Simulation summary

crystal & space group & system & experiment & theory & remark & result \\
\hline
RuIr4Co3 & P4/mmm & (110) surface, 7.5 Å film & - & r2SCAN+rVV10 & doubtful: it includes the strain energy of another functional's geometry & surface energy per unit area 3.2 J/m^2 \\
cerium nickel boride (CeNi$_{4}$B) & P6/mmm, hexagonal & - & - & r2SCAN+rVV10 & - & density of electronic states g(E) within roughly 0.4 eV on either side of the Fermi level 1.110 states/eV per atom \\
Co-Pt-Cu compound Co$_{2}$Pt$_{3}$Cu$_{7}$ & Cmmm, orthorhombic & - & - & r2SCAN+rVV10 & doubtful: it includes the strain energy of another functional's geometry & ΔH$_{f}$ -0.1 eV per atom \\
zinc-blende InAs & - & Hg$_{\mathrm{In}}$ center, 1 in 16 & - & PET-OMat-S (machine-learned potential) & - & substitution energy E$_{sub}$ 1.0 eV \\
cesium silver fluoride (CsAg$_{3}$F$_{6}$) & P1, triclinic & Hg$_{\mathrm{Ag}}$ center (site 1 of 3), 1 in 9 & - & r2SCAN+D3(BJ) & doubtful: it includes the strain energy of another functional's geometry & substitution energy E$_{sub}$ -0.7 eV \\
ordered Mg$_{1.5}$Zn$_{0.5}$Au(110) & P4/mmm, tetragonal & 11.7 Å film & - & r2SCAN+SOC & doubtful: it includes the strain energy of another functional's geometry & surface energy per unit area 0.9 J/m^2 \\
iridium nickel silicide (IrNiSi$_{4}$) & R-3m, rhombohedral & (11-20)-oriented surface, 7.8 Å film & - & PBEsol & - & workfunction 5.1 eV \\
Li2ZnSi & F-43m & - & - & r2SCAN & - & cell length a 6.000 Å \\
yttrium bismuth telluride (Y$_{4}$BiTe$_{3}$) & Cmmm, orthorhombic & - & - & PBEsol & - & ΔH$_{f}$ -1.3 eV per atom \\
Ca-Cu-Al compound CaCu$_{2}$Al$_{2}$ & P4/nmm, tetragonal & (100)-oriented surface, 8.3 Å film & - & HSE06 & doubtful & density of electronic states g(E) within roughly 0.2 eV on either side of the Fermi level 0.337 states/eV per atom \\
delafossite AgAlO$_{2}$ & R-3m, rhombohedral & - & band gap = 3.2 eV (3-layer polytype, powder, diffuse reflectance) & TASK & - & computed maximum bandgap in the neighbourhood of the Fermi energy 2.351 eV; computed energy separation between the highest filled and lowest empty states 2.351 eV \\
lanthanum copper oxide (LaCu$_{2}$O$_{4}$) & I4$_{1}$/a, tetragonal & Hg$_{\mathrm{Cu}}$ center, 1 in 8 & - & r2SCAN & - & cell spin magnetic moment 3 Bohr magnetons \\
ordered Sc$_{0.125}$In$_{0.375}$Al$_{0.5}$N & P3m1, trigonal & Cd$_{\mathrm{Al}}$ center (site 2 of 4), 25% Cd & - & r2SCAN & - & cell length a 3.351 Å; c-axis length 22.30 Å; mean dopant-site bond length (CN = 4) 2.218 Å; volume change per atom 5.765 % \\
Sc4Co2Au & - & (0001) film, about 14 Å thick (on the ordered crystal's own axes), with Ti for the outermost Sc & - & PBEsol & doubtful & workfunction 3.2 eV \\
V-Mo-Mn compound V$_{4}$MoMn$_{5}$ & P4/mmm, tetragonal & (110)-oriented surface, 8.1 Å film & - & HISS & - & density of electronic states g(E) within roughly 0.2 eV on either side of the Fermi level 0.414 states/eV per atom \\
strontium calcium indium nitride (SrCaInN) & Cmcm, orthorhombic & (001)-oriented surface, 9.9 Å film & - & LDA & - & density of electronic states g(E) within roughly 0.2 eV on either side of the Fermi level 0.505 states/eV per atom \\
Fe-Pd-Ni compound FePdNi$_{4}$ & C2/m, monoclinic & - & - & PBEsol & - & magnetization M 0.9 Bohr magnetons per atom \\
SnGeBi$_{2}$Se$_{5}$(010) & Cm, monoclinic & 11.6 Å film & - & optB86b-vdW & - & valence band maximum below the vacuum level 4.8 eV \\
Ni-In compound Ni$_{3}$In$_{4}$ & C2/m, monoclinic & (001)-oriented surface, 9.8 Å film & - & PBEsol & - & surface energy per unit area 1.1 J/m^2 \\
chromium zirconium sulfide (Cr$_{2}$ZrS$_{4}$) & - & (001)-oriented slab, about 11 Å thick (on the ordered crystal's own axes) & - & HSE06 & - & magnetization M 1.0 Bohr magnetons per atom \\
Sc-Ti-Al compound ScTi$_{2}$Al$_{4}$ & I4/mmm, tetragonal & Hf$_{\mathrm{Ti}}$ center, 1 in 8 & - & r2SCAN & - & cell length a 6.754 Å; c-axis length 5.425 Å; mean dopant-site bond length (CN = 10) 2.820 Å; volume change per atom 1.379 % \\
lead aluminum titanium oxide (PbAl$_{2}$TiO$_{6}$) & C2/c, monoclinic & (001)-oriented surface, 8.3 Å film & - & PBEsol & - & valence band maximum below the vacuum level 5.9 eV \\
LaRhGa & P4/nmm & (100) surface, 10.7 Å film & - & r2SCAN & - & ⟨d$_{NN}$⟩ 2.643 Å; separation of the film's two opposite outermost atomic planes 9.101 Å; shortest nearest-neighbor distance 2.504 Å \\
Sn$_{3}$GeSi$_{2}$ & P3m1, trigonal & In$_{\mathrm{Sn}}$ center (site 5 of 6), 1 in 18 & - & r2SCAN & - & cell length a 4.267 Å; c-axis length 21.06 Å; mean dopant-site bond length (CN = 4) 2.650 Å; volume change per atom -0.094 % \\
Hf$_{2}$AlN MAX phase & - & H$_{\mathrm{i}}^{0}$ center, 32-atom cell & - & r2SCAN+SOC & - & density of electronic states g(E) within roughly 0.4 eV on either side of the Fermi level 0.321 states/eV per atom \\
Zr-Pd-In compound ZrPd$_{14}$In & P4/mmm, tetragonal & In$_{\mathrm{Pd}}^{0}$ center (site 3 of 5), 32-atom cell, from the pure elements & - & PBEsol & - & E$_{form}$ -1.7 eV \\
barium nickel nitride (Ba$_{2}$NiN$_{2}$) & I4/mmm, tetragonal & (001)-oriented surface, 18.9 Å film & - & HSE06 & - & E$_{vac}$ − E$_{CBM}$ 0.9 eV \\
Ba3SiO5 & I4/mcm & Fe substituting for Si, 1 in 4 & - & mBEEF & - & cell spin magnetic moment 4 Bohr magnetons; maximum spin magnetic moment on a single atom 3.174 Bohr magnetons \\
ilmenite-type NiTiO$_{3}$ & - & Au$_{\mathrm{Ti}}$ center, 1 in 8 & - & HSE06 & - & computed energy separation between the highest filled and lowest empty states 0.985 eV; cell spin magnetic moment 15 Bohr magnetons; maximum spin magnetic moment on a single atom 1.719 Bohr magnetons \\
ordered Na$_{0.5}$Li$_{0.5}$BeAs(11-20) & P-3m1, trigonal & 3.8 Å film & - & r2SCAN & - & valence band maximum below the vacuum level 4.2 eV \\
Ti2CrRh & P4/mmm & (110) surface, 4.2 Å film & - & HSE12 & - & workfunction 4.1 eV \\
Nb-Al compound Nb$_{2}$Al$_{3}$ & C2/m, monoclinic & (110)-oriented surface, 9.7 Å film & - & r2SCAN & - & surface energy per unit area 2.4 J/m^2 \\